{"compound": "MgMnO₃", "space_group": "Pm3̄m, #221", "method": "GGA-PBE", "largest local magnetic moment (spin contribution) [Bohr magnetons]": 2.558, "experiment": "MgMnO3 (R-3): ordered moment 2.527 μB (for Mn, 3 K, powder neutron diffraction)"}
{"compound": "Sr₂WReO₆", "space_group": "Fm3̄m, #225", "method": "SevenNet-l3i5 (machine-learned potential)", "aggregate compressional wave velocity V_P [km/s]": 5.124, "S-wave velocity of the polycrystalline material [km/s]": 1.925, "Debye temperature from elastic wave velocities [K]": 273.5}
{"compound": "TbNi₂Al₁₀", "space_group": "Cmcm, #63", "method": "GGA-PBE", "mean atomic volume [Å³ per atom]": 16}
{"compound": "K₄BiAsO₅", "space_group": "Amm2, #38", "method": "GGA-PBE", "mean atomic volume [Å³ per atom]": 23}
{"compound": "ordered Zr₀.₅Ti₀.₅Si₂", "space_group": "F222, #22", "method": "GGA-PBE", "unit-cell edge length a [Å]": 4.967, "unit-cell parameter b [Å]": 8.492, "lattice constant c [Å]": 8.814, "ρ_calc [g/cm^3]": 4.492, "⟨d_NN⟩ [Å]": 2.610, "d_min(Si–first shell) [Å]": 2.591}
{"compound": "ZnIn2SiO6", "space_group": "R-3", "system": "+3% biaxial strain in the (0001) plane", "method": "GGA-PBE", "calculated VBM–CBM gap [eV]": 1.2}
{"compound": "γ-ZrH", "space_group": "P4₂/mmc, #131", "method": "GGA-PBEsol", "mean atomic volume [Å³ per atom]": 13, "experiment": "volume 13.01 Å³/atom (diffraction)"}
{"compound": "Nb₂CGa MAX phase", "space_group": "P6₃/mmc, #194", "method": "r²SCAN", "density of states within about 0.2 eV of the Fermi energy [states/eV per atom]": 0.420}
{"compound": "Pt₅Ni₃", "space_group": "Cmm2, #35", "method": "MEAM (force field)", "mean atomic volume [Å³ per atom]": 14}
{"compound": "TiPd₂Zn", "space_group": "P4/mmm, #123", "method": "GGA-PBEsol", "remark": "doubtful: the k-mesh, or the interpolation on it, may be too coarse", "density of states within about 0.2 eV of the Fermi energy [states/eV per atom]": 0.894, "mean Fermi velocity ⟨v_F⟩ [10⁵ m/s]": 2.760}
{"compound": "TaNbP2", "space_group": "P-6m2", "system": "at 16 GPa", "method": "r2SCAN+rVV10", "remark": "without LO-TO splitting", "highest phonon wavenumber at q = 0 (without LO–TO splitting) [cm-1]": 444}
{"compound": "SnSiSSe₃", "system": "isolated sheet, lattice fixed to that of SnGeSSe₃", "method": "HSE", "calculated VBM–CBM gap [eV]": 0.9}
{"compound": "TiS₂", "space_group": "P3̄m1, #164", "system": "+3% equibiaxial strain in (0001), other strain components zero", "method": "DFT-LDA", "remark": "without LO-TO splitting", "highest phonon wavenumber at q = 0 (without LO–TO splitting) [cm-1]": 356}
{"compound": "Zr4Nb2CN5", "space_group": "P-3m1", "method": "MACE-MPA-0 (machine-learned potential)", "mean atomic volume [Å³ per atom]": 12}
{"compound": "BAl2As2Sb", "space_group": "Imm2", "method": "MACE-MPA-0+D3(BJ) (machine-learned potential)", "E_form [eV atom⁻¹]": -0.1}
{"compound": "WMoZn12", "space_group": "R-3m", "system": "-3% biaxial strain in the (0001) plane", "method": "GGA-PBEsol", "largest local magnetic moment (spin contribution) [Bohr magnetons]": 0.000}
{"compound": "PdFe", "space_group": "P-6m2", "method": "GGA-PBEsol", "net spin moment [μ_B/atom]": 1.6, "experiment": "PdFe (alloy, Fm-3m): saturation moment per atom 1.685 μB (magnetic induction)"}
{"compound": "LiSbF₂Br₂", "space_group": "Pmn2₁, #31", "method": "PBE+D3(BJ)", "electron effective mass m* [m0]": 0.89}
{"compound": "Au₃TaS₂Te₂", "space_group": "Cmm2, #35", "system": "-1.6% (010) biaxial strain", "method": "GGA-PBE", "electron effective mass m* [m0]": 0.24}
{"compound": "β-AgMgSb", "method": "PET-OMat-S (machine-learned potential)", "bulk modulus [GPa]": 57}
{"compound": "GeSb2S4", "space_group": "R3m", "system": "at 1.5 GPa", "method": "rVV10", "change in cell volume [%]": -3.501}
{"compound": "MgTi₂O₄", "space_group": "Fd3̄m, #227", "system": "+2% (001) biaxial strain", "method": "r²SCAN", "ρ_calc [g/cm^3]": 3.937, "⟨d_NN⟩ [Å]": 1.995, "d_min(Ti–first shell) [Å]": 2.056, "longest center-to-vertex distance in the Ti coordination polyhedron [Å]": 2.073, "strain perpendicular to the (001) plane [%]": -2.472, "experiment": "unstrained MgTi2O4 (spinel, Fd-3m): density 4.05 g/cm³ (pycnometry)"}
{"compound": "VHfSSe₃", "space_group": "Pm, #6", "method": "PBE+D3(BJ)", "mean atomic volume [Å³ per atom]": 21}
{"compound": "Pb₂TiZrO₆", "space_group": "P4/mmm, #123", "method": "DFT-LDA", "mean atomic volume [Å³ per atom]": 13}
{"compound": "CaAl₂SnO₆", "space_group": "R32, #155", "method": "GGA-PBEsol", "calculated VBM–CBM gap [eV]": 1.2}
{"compound": "Cs₂SnBr₃I₃", "space_group": "R3m, #160", "system": "-1% (112̄0) biaxial strain", "method": "PET-MAD-S 1.6 (machine-learned potential)", "mean atomic volume [Å³ per atom]": 41}
{"compound": "CdB₂CGe", "space_group": "Pmn2₁, #31", "method": "GGA-PBEsol", "E_form [eV atom⁻¹]": 0.5}
{"compound": "GaAlAsSb", "space_group": "R3m, #160", "system": "under uniaxial strain of +1% in the [0001] direction", "method": "LAK", "calculated VBM–CBM gap [eV]": 0.9}
{"compound": "Pb₃Zr₂TiO₉", "space_group": "Amm2, #38", "method": "AM05", "hole effective mass (harmonic mean over directions) [m0]": 0.570}
{"compound": "Ba₂LaTaO₆", "space_group": "C2/m, #12", "method": "RPBE", "remark": "doubtful", "hole effective mass (harmonic mean over directions) [m0]": 1.652}
{"compound": "HfW₂N₃", "space_group": "P3̄m1, #164", "method": "GGA-PBEsol", "density of states within about 0.2 eV of the Fermi energy [states/eV per atom]": 0.389}
{"compound": "trigonal Te", "space_group": "P3₂21, #154", "system": "-0.75% (0001) biaxial strain", "method": "PET-OMat-S+D3(BJ) (machine-learned potential)", "total energy per atom referenced to zero strain [meV per atom]": 0.078, "direction-averaged in-plane stress σ_ip (positive for tension) [GPa]": -0.054}